Calculated properties

When SiO2 (P3_121) ((0001)-plane biaxial strain: +3.6%) is calculated with DFT (LDA) (remark: without LO-TO splitting), the highest zone-center phonon frequency is 1156 cm-1. Experimentally, unstrained SiO2 (P3221) has a highest zone-centre phonon of 1157 cm⁻¹ (1.5 K, infrared reflectivity fit).
We ran GW (G0W0 from PBE) on InAl2P3 (P3m1) (at 8 gigapascals) and found that its calculated band gap is 1.69 eV.
When SiP2O7 (P6_3/m) (initial structure: P63) is calculated with PBE+D3(BJ), the energy relative to the P63/m structure is 0.00 meV/atom.
When θ-TaN ((0001)-plane biaxial strain: +3%) is calculated with DFT-PBE, the volume is 11.5 Å³/atom. Experimentally, unstrained TaN (P-6m2) has a volume of 10.78 Å³/atom (diffraction).
When GeSi5N8 (Pm) (-3% (001) biaxial strain, out-of-plane dimension fixed) is calculated with DFT-PBEsol, the calculated band gap is 4.32 eV.
When NaLaHfSnO6 (I-4) (under uniaxial strain of -1.6% in the [110] direction) is calculated with MS2, the mean electron effective mass is 0.67 m_e.
We ran DFT-PBEsol on Cu2GaAlO4 (P-3m1) (-0.5% uniaxial strain along [11-20]) and found that its mean transverse strain is 0.101 %.
When Na3AsS4 (P-42_1c) ((100)-plane biaxial strain: +1.2%) is calculated with HSE06@PBE, the calculated band gap is 2.56 eV.
We ran DFT-PBEsol on CsLuZr2O6 (Amm2) (at 1.5 gigapascals) and found that its mean electron effective mass is 1.11 m_e.
We ran DFT-PBE on TaTe4 (P4/mcc) (-3.6% (001) biaxial strain, out-of-plane dimension fixed) and found that its lowest optical phonon at the zone centre (negative if imaginary) is -68.88 cm⁻¹.
We ran DFT-PBEsol on In7P4As3 (Cm) (-1.2% biaxial strain in the (001) plane) and found that its longest distance from P to its first shell of neighbours is 2.550 Å and its strain normal to the (001) plane is 0.867 %.
We ran DFT-HSE06 on Cu3AsS4 (Pmn21) (+1.5% biaxial strain in the (001) plane, other dimensions held) and found that its calculated band gap is 0.57 eV. In experiments on unstrained Cu3AsS4 (Pmn21), the band gap is 1.24 eV.
When BN (F-43m) (at 4.5 GPa) is calculated with r2SCAN+D3(BJ), the mean electronic relative permittivity is 4.436, the long-wavelength refractive index (mean over directions) is 2.106 and the birefringence (extraordinary less ordinary index) is 0.000. In the lab, BN (F-43m) at ambient pressure shows an electronic permittivity of 4.5. In the lab, BN (cubic (zincblende), F-43m) at ambient pressure shows a refractive index of 2.117 (at 589 nm, 300 K). In the lab, BN (hexagonal layered (hBN), P63/mmc) at ambient pressure shows a size of the birefringence of 0.9 (single crystal, at 250 nm, optically negative, imaging spectroscopic ellipsometry).
We ran DFT-r2SCAN on La2Mn3AuSi4 (P-4m2) ((001)-plane biaxial strain: +1.5%) and found that its density of states within about 0.2 eV of the Fermi level is 0.532 states/eV per atom, its spin polarisation near the Fermi level is -13.33 % and its largest spin moment on one atom is 3.531 μB.
We ran DFT-PBEsol on LaAg2In (Fm-3m) (+1.5% biaxial strain in the (110) plane) and found that its density of states within about 0.2 eV of the Fermi level is 0.421 states/eV per atom, its mean Fermi velocity is 5.958 10⁵ m/s, its energy relative to the unstrained cell is 3.600 meV/atom and its mean in-plane stress, positive in tension is 1.607 GPa.
We ran DFT-r2SCAN on CsRbSiBrI5 (Imm2) ((001)-plane biaxial strain: +2.4%) and found that its longest distance from Rb to its first shell of neighbours is 4.169 Å and its strain normal to the (001) plane is -2.637 %.
We ran LDA (VWN) on GaVO4 (Cmmm) and found that its mean electron effective mass is 0.67 m_e.
When InVO4-V is calculated with LDA+U (remark: doubtful: it includes the strain energy of another functional's geometry), the energy relative to the C2/m structure is -32.85 meV/atom.
When 1T-HfS2 (P-3m1) (under uniaxial strain of +2% in the [1-100] direction) is calculated with GW (G0W0 from PBEsol), the calculated band gap is 1.70 eV. In the lab, unstrained HfS2 (P-3m1) shows a band gap of 1.9 eV.
We ran AM05 on ZrN (P6_3/mmc) (under uniaxial strain of +0.75% in the [11-20] direction) (remark: doubtful) and found that its mean Fermi velocity is 4.786 10⁵ m/s.
When MnP-type IrSi (Pnma) is calculated with DFT-PBEsol, the lattice constant a is 5.539 Å, the lattice constant b is 3.226 Å, the lattice constant c is 6.280 Å, the density is 13.04 g/cm³, the mean distance to the nearest neighbour is 2.412 Å and the shortest distance from Ir to another atom is 2.412 Å. As measured, it has a = 5.546 Å (powder, on the paper's own axes) and a density of 13.067 g/cm³ (MnP type, X-ray density).
When PdNi (P-6m2) is calculated with DFT-PBE, the net magnetic moment is 0.54 μB/atom.
We ran LDA (VWN) on HfZr4N5 (Immm) and found that its density of states within about 0.2 eV of the Fermi level is 0.317 states/eV per atom.
We ran PET-OMat-S (machine-learned potential) on MgZnO2 (P4/mmm) and found that its volume is 9.9 Å³/atom.
When FeB-type TiSi (Pnma) (+2% uniaxial strain along [001]) is calculated with DFT-PBE, the longest distance from Ti to its first shell of neighbours is 2.786 Å and the mean transverse strain is -0.417 %.
When InGaPSb (R3m) (at 3 GPa) is calculated with DFT-PBE (remark: doubtful: the gap is so narrow that the bands may be inverted), the hole mass (harmonic mean over directions) is 0.083 m_e.
When LaMnGa2 (P4/mmm) ((001)-plane biaxial strain: -1.2%) is calculated with DFT-PBEsol, the strain normal to the (001) plane is 1.186 %.
When wurtzite GaAs (P63mc) (+3.6% uniaxial strain along [0001]) is calculated with DFT-PBE, the volume is 24.6 Å³/atom. Experimentally, unstrained GaAs (F-43m) has a volume of 22.59 Å³/atom (diffraction).
We ran HSE06@PBE on WO2F2 (Pmc21) (+1% biaxial strain in the (100) plane) and found that its calculated smallest direct gap is 4.822 eV.
When Ruddlesden–Popper Sr3V2O7 (I4/mmm) (under uniaxial strain of -1% in the [001] direction) is calculated with PET-OMAD-S (machine-learned potential), the energy relative to the unstrained cell is 0.797 meV/atom and the uniaxial stress, positive in tension is -2.150 GPa.
When A15 Nb3Al (Pm-3n) (+0.5% biaxial strain in the (110) plane) is calculated with DFT-r2SCAN, the density is 7.310 g/cm³, the mean distance to the nearest neighbour is 2.650 Å, the shortest distance from Nb to its first shell of neighbours is 2.565 Å, the longest distance from Nb to its first shell of neighbours is 3.221 Å and the strain normal to the (110) plane is -1.064 %. In the lab, unstrained Nb3Al (Pm-3n) shows a density of 7.272 g/cm³ (X-ray).
When GeSb2Te4 (I-4m2) is calculated with TPSS (remark: doubtful: it includes the strain energy of another functional's geometry), the formation energy is -0.01 eV/atom. In the lab, GeSb2Te4 (phase not stated) shows a formation enthalpy of -92 kJ/mol.